- Mg<sub>3</sub>Rh<sub>2</sub>Ga<sub>9</sub> (Immm, No. 71): DFT-r2SCAN volume per atom 16.6 Å³/atom
- C<sub>24</sub>H<sub>24</sub>Cl<sub>2</sub>CuN<sub>8</sub>O<sub>10</sub> (P-1, No. 2): r2SCAN+rVV10 volume per atom 9.8 Å³/atom
- Na<sub>4</sub>LiPu<sub>3</sub>O<sub>12</sub> (Im-3m, No. 229): DFT-r2SCAN volume per atom 14.4 Å³/atom
- ilmenite-type LiTaO<sub>3</sub>: DFT-r2SCAN volume per atom 11.2 Å³/atom; vs observed: LiTaO3 (R3c): volume 10.57 Å³/atom (293 K, diffraction)
- Ba2BiScO6 (Fm-3m): DFT-r2SCAN volume per atom 14.7 Å³/atom
- Sc2RhPt5 (Pbam): DFT-r2SCAN volume per atom 15.6 Å³/atom
- K<sub>2</sub>OsCdH<sub>6</sub> (P-3m1, No. 164): DFT-r2SCAN volume per atom 15.7 Å³/atom
- CrRh<sub>3</sub>Zn<sub>2</sub> (Cmmm, No. 65): DFT-r2SCAN volume per atom 13.3 Å³/atom
- Ag<sub>3</sub>Au<sub>3</sub>In (P6<sub>3</sub>/m, No. 176): DFT-r2SCAN volume per atom 17.9 Å³/atom
- Ba<sub>4</sub>GeSb (Pnma, No. 62): DFT-r2SCAN volume per atom 41.3 Å³/atom
- TlVPS<sub>5</sub> (C2/m, No. 12): DFT-r2SCAN volume per atom 24.6 Å³/atom
- Ba12AgAu5 (C2/m): r2SCAN+rVV10 volume per atom 48.4 Å³/atom
- CsNdP<sub>4</sub>O<sub>12</sub> (P2<sub>1</sub>/c, No. 14): DFT-r2SCAN volume per atom 14.3 Å³/atom; vs observed: volume 14.13 Å³/atom (diffraction)
- K<sub>2</sub>Pt(PO<sub>4</sub>)<sub>2</sub> (P-3, No. 147): DFT-r2SCAN volume per atom 14.4 Å³/atom
- Be2(BO3)(OH)·H2O (Cc): r2SCAN+rVV10 volume per atom 8.1 Å³/atom
- SrMg<sub>4</sub>Ir (Pmma, No. 51): DFT-r2SCAN volume per atom 24.4 Å³/atom